First-principles data

Crystal & Space group & Case & Method & Remark & Result & experiment \\
\hline
tetragonal Sc5SiTe4 & I4/m & germanium-on-silicon substitution, 1 out of 4 & r2SCAN meta-GGA & - & electronic DOS in a window of about ±0.4 eV centered on the Fermi energy 0.530 states/eV per atom & - \\
delafossite copper gallium oxide & R-3m & mercury-on-gallium substitution, doped with 25% mercury & DSH & - & calculated E_gap (HOMO-LUMO) 0.000 eV; net spin magnetic moment per cell 1 μ_B; highest spin moment of any atom 0.423 μ_B & - \\
zircon-type holmium orthovanadate(110) slab & - & film 10.0 angstroms in thickness & HSE06 hybrid DFT & - & calculated band gap 4.24 eV & bulk HoVO4 (I41/amd): band gap = 3.79 eV (optical absorption) \\
NiBi2O6 & P42/mnm & (001) surface, 14.7 Å film & SOGGA & - & work function 5.18 eV & - \\
Heusler TiPd2Sn & Fm-3m & (110) surface, 6.8 Å film & r2SCAN+D3(BJ) & - & surface energy per unit area 1.74 J m-2 & - \\
trigonal PdZrSi & P31m & - & MS-PBEl & - & electronic DOS in a window of about ±0.4 eV centered on the Fermi energy 0.469 states/eV per atom & - \\
MnFe2CoNi8 & P4/mmm & neutral Ni vacancy (site 1 of 3), 48-atom cell & r2SCAN meta-GGA & - & mean radial displacement of the defect's first coordination shell (positive outward) -0.029 Å; largest host-atom relaxation distance 0.077 Å & - \\
δ-Al3Pd2 & - & zirconium-on-aluminum substitution (6-fold site), doped with 5.56% zirconium & DFT (PBEsol) & - & electronic DOS in a window of about ±0.4 eV centered on the Fermi energy 0.286 states/eV per atom & - \\
tetragonal Ga2Pt2Ba & I4/mmm & neutral barium self-interstitial, supercell of 25 atoms & r2SCAN meta-GGA & - & electronic DOS in a window of about ±0.4 eV centered on the Fermi energy 0.417 states/eV per atom & - \\
trigonal Al6Au3Co & P3m1 & neutral cobalt on the gold site (next to 7 Al), 40-atom cell, chemical potentials of the pure elements & r2SCAN+rVV10 & doubtful & formation enthalpy -0.64 eV & - \\
Sr3IrN3 & P63/m & - & HSE06 hybrid DFT & doubtful: it includes the strain energy of another functional's geometry & formation energy from the elements -0.46 eV per atom & - \\
tetragonal ZrMg6S8 & I4/mmm & antimony-on-sulfur substitution (6-fold site), 1 out of 16 & PET-OMat-S (machine-learned potential) & - & ΔE_sub 4.23 eV & - \\
Ni2Cu & C2/c & (010) surface, 8.6 Å film & DFT (PBEsol) & - & magnetic moment 0.33 μB per atom & - \\
O3-sodium titanium disulfide & R-3m & neutral interstitial hydrogen, supercell of 28 atoms & rev-vdW-DF2 & - & electronic DOS in a window of about ±0.4 eV centered on the Fermi energy 0.541 states/eV per atom & - \\
monoclinic AlIn5P4As2 & Pm & germanium-on-phosphorus substitution (site 3 of 4), 1 out of 16 & DFT (PBEsol) & doubtful & ΔE_sub 1.37 eV & - \\
hexagonal SnCa6Sr6Si5 & P-6 & - & PET-MAD-S 1.6 (machine-learned potential) & - & volume 31.0 Å³/atom & - \\